First-principles data

- terlinguaite (ClHg2O), neutral mercury vacancy (5-fold site), simulation box of 32 atoms: GGA-PBEsol (remark: doubtful: it relaxed to a cell whose proportions differ from the given one's by over 8%) calculated widest gap in the density of states around EF 0.936 eV, calculated occupied-unoccupied gap 0.936 eV
- AgS2Y [P2/m], copper replacing silver, 1/8 substitution: HSE calculated widest gap in the density of states around EF 2.688 eV, calculated occupied-unoccupied gap 2.688 eV
- Cd2Se3Zn [Imm2]: BEEF-vdW calculated widest gap in the density of states around EF 0.760 eV, calculated occupied-unoccupied gap 0.760 eV; vs observed: Cd2Se3Zn (alloy, P63mc): band gap = 1.99 eV (295 K, photoluminescence)
- Ge2Se8SiSn [P2], antimony replacing selenium (next to 1 Si and 1 Sn), 1/16 substitution: evGW@r2SCAN calculated widest gap in the density of states around EF 1.467 eV, calculated occupied-unoccupied gap 1.467 eV
- CaCuS3Sc [Cmcm], antimony replacing sulfur (5-fold site), 1/18 substitution: rev-vdW-DF2 calculated widest gap in the density of states around EF 0.511 eV, calculated occupied-unoccupied gap 0.000 eV
- K4Sb2Zn [R-3m], silver replacing zinc, 1/4 substitution: GGA-PBEsol calculated widest gap in the density of states around EF 0.814 eV, calculated occupied-unoccupied gap 0.000 eV
- AlO6ScZn3 [R3m], neutral oxygen vacancy (site 2 of 6), simulation box of 33 atoms: GW (G0W0@r2SCAN) calculated widest gap in the density of states around EF 4.148 eV, calculated occupied-unoccupied gap 4.148 eV
- Ba2CoGe2O7 [P-421m]: RS-DDH calculated widest gap in the density of states around EF 4.396 eV, calculated occupied-unoccupied gap 4.396 eV, largest local magnetic moment (spin contribution) 2.616 μB; vs observed: ordered moment = 2.7 μB (melilite type, orthorhombic Cmm2 description, single crystal, for Co, 4 K, spherical neutron polarimetry)
- Al3In4P7 [R3m], neutral oxygen interstitial, simulation box of 42 atoms: r2SCAN+D4 calculated widest gap in the density of states around EF 1.280 eV, calculated occupied-unoccupied gap 1.280 eV
- ordered In0.5Ga0.5As [Pmm2], neutral gallium vacancy (site 1 of 2), simulation box of 24 atoms: HSE calculated widest gap in the density of states around EF 0.224 eV, calculated occupied-unoccupied gap 0.000 eV; vs observed: In0.5Ga0.5As (alloy): band gap = 0.8 eV (polycrystal, 100 K, direct, n = 5e16 to 2.5e18 cm-3, photoconductivity)
- ZnO [F-43m]: DD-PBE0 calculated widest gap in the density of states around EF 2.774 eV, calculated occupied-unoccupied gap 2.774 eV; vs observed: band gap = 3.27 eV (zinc blende)
- magnesium hexafluorotitanate [Fm-3m]: HSE calculated widest gap in the density of states around EF 6.839 eV, calculated occupied-unoccupied gap 6.839 eV
- Cu2MnS4Zr [Fmm2], neutral hydrogen interstitial, simulation box of 32 atoms: HISS calculated widest gap in the density of states around EF 1.570 eV, calculated occupied-unoccupied gap 1.570 eV, net spin magnetic moment per cell 1 μB, largest local magnetic moment (spin contribution) 4.363 μB
- Ge11Si [C2], tin replacing silicon, 1/4 substitution: CAM-B3LYP calculated widest gap in the density of states around EF 2.921 eV, calculated occupied-unoccupied gap 2.921 eV
- N8Sc7Y [Fm-3m]: HSE calculated widest gap in the density of states around EF 0.908 eV, calculated occupied-unoccupied gap 0.908 eV
- BeTe4Zn3 [P3m1]: HLE17 calculated widest gap in the density of states around EF 2.216 eV, calculated occupied-unoccupied gap 2.216 eV
- Sr3AlO4F [I4/mcm], La substituting for Sr (10-fold site), 1 in 12: HSE calculated widest gap in the density of states around EF 5.655 eV, calculated occupied-unoccupied gap 0.000 eV
- orthorhombic calcium zirconium oxide: LDA calculated widest gap in the density of states around EF 3.945 eV, calculated occupied-unoccupied gap 3.945 eV
- Ag2CO3 [P21/m], Ir substituting for Ag, 1 in 12: GGA-PBEsol calculated widest gap in the density of states around EF 0.261 eV, calculated occupied-unoccupied gap 0.261 eV; vs observed: undoped Ag2CO3 (monoclinic, P21/m): band gap = 2.36 eV (powder, UV-vis diffuse reflectance)
- zinc-blende beryllium selenide [F-43m], iron replacing beryllium, 1/27 substitution: RS-DDH (remark: doubtful: differences from other cells or methods may come from unequal k-meshes, smearings or other settings) calculated widest gap in the density of states around EF 3.033 eV, calculated occupied-unoccupied gap 3.033 eV; vs observed: undoped BeSe (F-43m): band gap = 4.2 eV
- Cd3O7Zn4 [Cm]: DD-r2SCANH calculated widest gap in the density of states around EF 1.904 eV, calculated occupied-unoccupied gap 1.904 eV
- BiIn2SbTe6 [Cm], sulfur replacing tellurium (site 6 of 6), 1/18 substitution: r2SCANh calculated widest gap in the density of states around EF 0.475 eV, calculated occupied-unoccupied gap 0.475 eV
- Al3As5B2 [R3m], neutral boron vacancy (site 2 of 2), simulation box of 70 atoms: TASK (remark: doubtful: the cells may differ in a second way, such as a distortion that only some of them made, so their differences needn't come from the stated change) calculated widest gap in the density of states around EF 0.523 eV
- Bi2O9Si3 [P63/m], cobalt replacing bismuth, 1/4 substitution: PBE0 (remark: doubtful) calculated widest gap in the density of states around EF 3.291 eV
- AgCNO [R-3], arsenic replacing nitrogen, 1/12 substitution: HSE calculated widest gap in the density of states around EF 2.122 eV, calculated occupied-unoccupied gap 2.122 eV
- kesterite-type Cu2GeTe4Zn: revPBE0 (remark: doubtful) calculated widest gap in the density of states around EF 1.365 eV
- M-yttrium niobate, gold replacing niobium, 1/8 substitution: HSE calculated widest gap in the density of states around EF 3.051 eV, calculated occupied-unoccupied gap 3.051 eV; vs observed: undoped YNbO4 (C2/c): optical gap = 4.4 eV (luminescence excitation spectrum)
- FInMoO4 [C2/m], phosphorus replacing oxygen (site 3 of 3), 1/16 substitution: HSE calculated widest gap in the density of states around EF 2.191 eV, calculated occupied-unoccupied gap 2.191 eV, net spin magnetic moment per cell 1 μB, largest local magnetic moment (spin contribution) 0.462 μB
- kusachiite (copper bismuthate): LDA (remark: not the ground state; doubtful) calculated widest gap in the density of states around EF 0.716 eV; vs observed: band gap = 1.75 eV
- I12NiSc7 [R-3], neutral iodine-on-scandium antisite defect (6-fold site), simulation box of 40 atoms: HISS calculated widest gap in the density of states around EF 0.985 eV, calculated occupied-unoccupied gap 0.985 eV, net spin magnetic moment per cell 2 μB, largest local magnetic moment (spin contribution) 0.200 μB
- Al3Ga3InN7 [R3m]: DD-PBE0 calculated widest gap in the density of states around EF 2.521 eV, calculated occupied-unoccupied gap 2.521 eV
- ClHIK [Pm], neutral chlorine vacancy, simulation box of 32 atoms: CAM-B3LYP calculated widest gap in the density of states around EF 5.771 eV, calculated occupied-unoccupied gap 5.771 eV, net spin magnetic moment per cell 1 μB, largest local magnetic moment (spin contribution) 0.314 μB